We ran PBEsol on cubic CdF$_2$ (with the lattice vectors of CaF$_2$) (remark: without LO-TO splitting) and found that its highest zone-center phonon is 287 cm-1. Measurements on unstrained CdF2 (Fm-3m) find a highest zone-centre phonon of 315 cm⁻¹ (300 K, Raman scattering).
We ran PBEsol on MgGeN$_2$ (R3m) (remark: without LO-TO splitting) and found that its highest zone-center phonon is 825 cm-1.
When WCo2Ag (P4/mmm) is calculated with PBEsol (remark: without LO-TO splitting), the highest zone-center phonon is 270 cm-1.
When rutile-type OsO$_2$ (P = 2.5 GPa) is calculated with PBE (remark: without LO-TO splitting), the highest zone-center phonon is 704 cm-1. Experiment gives OsO2 (P42/mnm) at ambient pressure a highest zone-centre phonon of 726 cm⁻¹ (single crystal, polarized Raman).
When InB3N4 (P-43m) is calculated with PBEsol (remark: without LO-TO splitting), the highest zone-center phonon is 994 cm-1.
We ran LDA on NbFeSb (F-43m) (remark: without LO-TO splitting) and found that its highest zone-center phonon is 276 cm-1.
When YPS$_4$ (I-4) (with the lattice vectors of InPS$_4$) is calculated with r²SCAN (remark: without LO-TO splitting), the highest zone-center phonon is 551 cm-1.
When TiWRuAl (F-43m) is calculated with PBE (remark: without LO-TO splitting), the highest zone-center phonon is 320 cm-1.
We ran SevenNet-l3i5 (machine-learned potential) on Ru$_5$Pt (R32) (remark: without LO-TO splitting) and found that its highest zone-center phonon is 226 cm-1.
When LiAlSi (F-43m) is calculated with PBEsol (remark: without LO-TO splitting), the highest zone-center phonon is 372 cm-1.